tetragonal AlPt₂CdBa [I4̄m2, No. 119] was studied in r2SCAN (remark: without LO-TO splitting), where its top zone-centre optical mode equals 215 cm-1.
rutile GeO2 [P42/mnm] (-0.75% biaxial strain in the (110) plane) was studied in r2SCAN, where its minimum optical phonon frequency ω_min at the Γ point (imaginary modes negative) equals 159.6 cm-1, its average high-frequency dielectric constant equals 3.954 and its long-wavelength refractive index n∞ averaged over polarisation directions equals 1.988. Experiment gives unstrained GeO2 (P42/mnm) an electronic permittivity of 4.1 (in the basal plane). Experiment gives unstrained GeO2 (tetragonal, rutile, P42/mnm) a refractive index of 2.05.
trigonal Zn₆CuCa₂ [P3̄m1, No. 164] was studied in PBEsol (remark: without LO-TO splitting), where its top zone-centre optical mode equals 222 cm-1.
Within r2SCAN, tetragonal Cu₂SrGeSi [I4mm, No. 107] (on the lattice of SrAg2GeSi) is found to have a resistivity ρ at 300 K of 21.4 uOhm cm.
Within HSE03, tetragonal Co₂TaB₂ [I4/mmm, No. 139] is found to have a mean density of states in a window of roughly ±0.2 eV centred on EF of 0.359 states/eV per atom, a Voigt–Reuss–Hill shear modulus of 214.0 GPa, an E_Hill of 525.3 GPa, a stiffness matrix element C11 of 543.8 GPa, a stiffness matrix element C12 of 221.1 GPa and a stiffness matrix element C13 of 194.6 GPa.
Within r2SCAN+D3(BJ)-ATM, cubic RbCsTe [F4̄3m, No. 216] is found to have a static dielectric constant ε0 of 5.6.
Within PET-OMat-S (machine-learned potential), hexagonal Sc₂GeTe [P6₃/mmc, No. 194] is found to have a ΔEf of -1.05 eV atom⁻¹.
Within r2SCAN+D3(BJ), monoclinic Se₂PtS₆ [C2/m, No. 12] is found to have a max. Γ phonon freq. (computed cell) of 344.8 cm-1.
Within PBEsol, orthorhombic Al₄Pd₂YBa [Amm2, No. 38] is found to have a minimum optical phonon frequency ω_min at the Γ point (imaginary modes negative) of 76.47 cm-1, an electron-phonon coupling constant λ of 0.627 and an electronic mean free path ℓ at 300 K of 3.785 nm.
Within PET-OMat-S (machine-learned potential), zinc metagermanate ilmenite (+1.5% biaxial strain in the (11-20) plane) is found to have an atomic volume of 10.5 Å^3/atom.
CdSiN2 [I-42d] (at 5 GPa) was studied in r2SCAN, where its volume change equals -2.446 %.
cubic Mo₃TiCN₃ [Pm3̄m, No. 221] (on the lattice of TiNb3CN3) was studied in LAK, where its mean density of states in a window of roughly ±0.2 eV centred on EF equals 0.685 states/eV per atom.
Within PBEsol, IrNi2Ag [R-3m] is found to have a stiffness matrix element C13 of 125.1 GPa, a stiffness matrix element C33 of 348.7 GPa, a stiffness matrix element C44 of 71.10 GPa, a ν (Hill average) of 0.312, a polycrystalline longitudinal elastic wave velocity vl of 5.065 km/s and a polycrystalline shear wave velocity of 2.648 km/s.
Within HSE06, FePt2Ni [Cmmm] is found to have a theoretical bandgap of 0.00 eV.
Within r2SCAN, Hg3ZnSe2Te2 [Pmm2] is found to have a theoretical bandgap of 0.00 eV.
Within optPBE-vdW, orthorhombic NiPt₅ [Amm2, No. 38] is found to have a net spin moment of 0.36 μB per atom.
Within PBEsol, trigonal Mg₂SrP₂ [P3̄m1, No. 164] is found to have an atomic volume of 22.8 Å^3/atom.
monoclinic Cd₂Be₂Se₃S [Cm, No. 8] was studied in r2SCAN, where its avg. NN distance at the Cd site (4 neighbors) equals 2.603 Å.
cubic Cu₂O (cuprous oxide) [Pn3̄m, No. 224] was studied in HSE06, where its theoretical minimum direct band gap equals 2.082 eV. In experiments on Cu2O (Pn-3m), the band gap is 2.1 eV (cuprite).
orthorhombic Sr₄SeTe₂S [Cmmm, No. 65] was studied in LDA+SOC, where its bulk modulus equals 45 GPa.
Within SevenNet-l3i5 (machine-learned potential), orthorhombic Ag₃Cd₂ [Immm, No. 71] is found to have a minimum optical phonon frequency ω_min at the Γ point (imaginary modes negative) of 46.83 cm-1.
tetragonal VSc₂PO₈ [I4̄m2, No. 119] was studied in PBEsol, where its orientation-averaged phonon thermal conductivity at 300 K equals 6.005 W/mK, its lattice thermal conductivity perpendicular to the c axis at 300 K equals 5.647 W/mK, its c-axis lattice thermal conductivity at 300 K equals 6.721 W/mK, its κl,avg (300 K, no isotope scattering) equals 6.011 W/mK, its average high-frequency dielectric constant equals 4.489 and its long-wavelength refractive index n∞ averaged over polarisation directions equals 2.119.
Within rev-vdW-DF2, SnZn4Te2Se3 [Cm] is found to have a directionally averaged hole effective mass (harmonic mean) of 0.680 m0.
Within r2SCAN+D3(BJ), tetragonal CdRb₂GeSe₄ [I4̄2m, No. 121] is found to have an atomic volume of 29.0 Å^3/atom.
Within PBEsol, tetragonal Sn₂CdBeSb₄ [I4̄, No. 82] is found to have an atomic volume of 30.7 Å^3/atom.
trigonal In₃AuCo [P3m1, No. 156] (at 3 GPa) was studied in r2SCAN, where its cell length a equals 4.471 Å, its cell parameter along the c axis equals 5.492 Å, its density equals 10.49 g/cm³, its mean nearest-neighbour distance equals 2.677 Å, its minimum first-shell coordination distance d_min of In equals 2.623 Å and its longest center-to-vertex distance in the In coordination polyhedron equals 3.027 Å.
Ti3V3MoW2Co3 [Imm2] was studied in PBEsol, where its ΔEf equals -0.16 eV atom⁻¹.
Within PBEsol, orthorhombic YLa₃As₄ [Cmmm, No. 65] is found to have a mean density of states in a window of roughly ±0.2 eV centred on EF of 0.110 states/eV per atom, a Voigt–Reuss–Hill shear modulus of 44.12 GPa, an E_Hill of 110.3 GPa, a ν (Hill average) of 0.250, a polycrystalline longitudinal elastic wave velocity vl of 4.649 km/s and a polycrystalline shear wave velocity of 2.685 km/s.
Within PBEsol+D3(BJ), monoclinic AuLiO₂ [C2/m, No. 12] is found to have a ΔEf of -0.90 eV atom⁻¹.
Within HSE06, orthorhombic BeRbCl₃ [Cmc2₁, No. 36] (+2.4% uniaxial strain along [001]) is found to have a theoretical bandgap of 6.69 eV.
orthorhombic AlB₂P₂As [Imm2, No. 44] was studied in MACE-MPA-0 (machine-learned potential), where its atomic volume equals 15.0 Å^3/atom.
orthorhombic Ti₂BaN₃ [Immm, No. 71] (on the lattice of CaTi2N3) was studied in PBEsol, where its resistivity ρ at 300 K equals 22.8 uOhm cm.